DFT results

formula  symmetry  system  experimental value  theory  remark  result
SbP (antimony phosphide)  -  2D sheet, +4.5% biaxial strain in its plane  -  DFT (PBE)  doubtful  electron affinity 4.27 eV
ReTe4W  P-6m2, #187  at 0.5 GPa  -  HSEsol  -  computed bandgap 0.00 eV
NaLiMn2S4  Pmm2  -0.5% biaxial strain in the (001) plane  -  SevenNet-l3i5 (machine-learned potential)  not the ground state  cell volume per atom 17.7 Å3/atom
L12 Cu3Pt  -  -  -  PET-MAD-S 1.6 (machine-learned potential)  -  cell volume per atom 12.5 Å3/atom
LaAgOS (lanthanum silver oxysulfide)  P3m1, #156  +2.25% shear strain between [1-100] and [0001]  -  PET-OMat-S (machine-learned potential)  -  strain-induced change in total energy 0.289 meV atom⁻¹; tangential stress 0.191 GPa
BaZrNi10  P6/mmm  -  -  AM05  -  mean density of states in a window of roughly ±0.4 eV centred on EF 1.204 states/eV per atom; spin polarization near EF -32.61 %; max. atomic spin moment ms 0.373 μB
Au2CuIn  P4/mmm, #123  +3% biaxial strain in the (001) plane  -  PET-MAD-S 1.6 (machine-learned potential)  -  strain-induced change in total energy 4.118 meV atom⁻¹; mean biaxial stress (tension positive) 1.298 GPa
Sr2TiMnO6  P4/mmm  +1.6% biaxial strain in the (001) plane  -  DFT (PBEsol)  not the ground state; doubtful  mean density of states in a window of roughly ±0.2 eV centred on EF 0.107 states/eV per atom; spin polarization near EF 95.89 %
Cd3Mn2Te5  R-3m, #166  spins alternating (10-10) planes  -  DFT (PBEsol)  -  crystal density 7.117 g/cc; average nearest-neighbor distance ⟨dNN⟩ 2.869 angstrom
RuCuAl4  P4/nmm  +2% biaxial strain in the (001) plane, other dimensions held  -  PET-OMat-S (machine-learned potential)  -  strain-induced change in total energy 8.991 meV atom⁻¹; mean biaxial stress (tension positive) 4.098 GPa
Br6CsTiTl  P3m1, #156  -  -  DFT (r2SCAN)  -  effective mass of electrons 2.05 m0
GaS3Sb  -  2D sheet  -  DFT (PBEsol)  -  average nearest-neighbor distance ⟨dNN⟩ 2.535 angstrom; thickness between the outermost atoms 6.034 angstrom; length of lattice vector a 3.691 angstrom; average distance from the Ga site to its 6 nearest neighbors 2.530 angstrom
Ag2PbSi  P63/mmc, #194  -  -  DFT (PBE)  -  mean density of states in a window of roughly ±0.2 eV centred on EF 0.340 states/eV per atom
AlB6N4As3  Cm  on the lattice of AlB6N4P3  -  DFT (PBEsol)  -  mean density of states in a window of roughly ±0.4 eV centred on EF 0.092 states/eV per atom
HfTiSi2  Pmc21  -  -  DFT (PBEsol)  -  cell volume per atom 15.8 Å3/atom
Co4MoNb  F-43m, #216  -  -  DFT (PBEsol)  -  E_form -0.09 eV atom⁻¹
MgO3V  Cmcm, #63  -  -  PBE0  -  max. atomic spin moment ms 1.019 μB
CdIrLi2  F-43m, #216  -  -  PET-OMAD-S (machine-learned potential)  -  B0 87 GPa
wurtzite LiBr  P63mc  -  LiBr (Fm-3m): longitudinal speed of sound = 3.62 km/s (at 298 K); LiBr (NaCl structure, Fm-3m): Young's modulus = 37.67 GPa (polycrystal, 298 K, Voigt-Reuss-Hill average of single-crystal constants, from single-crystal elastic constants), Poisson's ratio = 0.255 (polycrystal, 298 K, Voigt-Reuss-Hill average of single-crystal constants, from single-crystal elastic constants); LiBr (rock salt, Fm-3m): shear modulus = 14.7 GPa (300 K, Hill average of single-crystal elastic constants, ultrasonic pulse)  DFT (PBEsol)  -  G_VRH 5.99 GPa; isotropic Young's modulus in the Voigt–Reuss–Hill (VRH) scheme 16.40 GPa; ΔE relative to the B1 phase 15.24 meV atom⁻¹; isotropic Poisson ratio (VRH) 0.370; longitudinal wave velocity of the polycrystalline aggregate 3.136 km s⁻¹
SnS2 (tin disulfide)  -  2D sheet, +4% uniaxial strain along a shortest lattice vector, other dimensions held  -  r²SCAN+D3(BJ)  -  ionization potential (IP) 7.20 eV
Ge2Si  C2/m, #12  +1% biaxial strain in the (001) plane  -  DFT (PBEsol)  -  strain-induced change in total energy 2.116 meV atom⁻¹; mean biaxial stress (tension positive) 1.544 GPa
Zn2PH  P-6m2  at 2 GPa  -  SCAN  doubtful: the average over energy may be far from the value at the Fermi level itself, and can even change the other way  mean density of states in a window of roughly ±0.2 eV centred on EF 0.040 states/eV per atom
Co16GeSi6V6  Fm-3m, #225  -  -  DFT (PBE)  -  max. atomic spin moment ms 0.000 μB
wurtzite gallium antimonide  P63mc, #186  -1.5% uniaxial strain along [0001]  -  DFT (PBE)  -  cell volume per atom 29.7 Å3/atom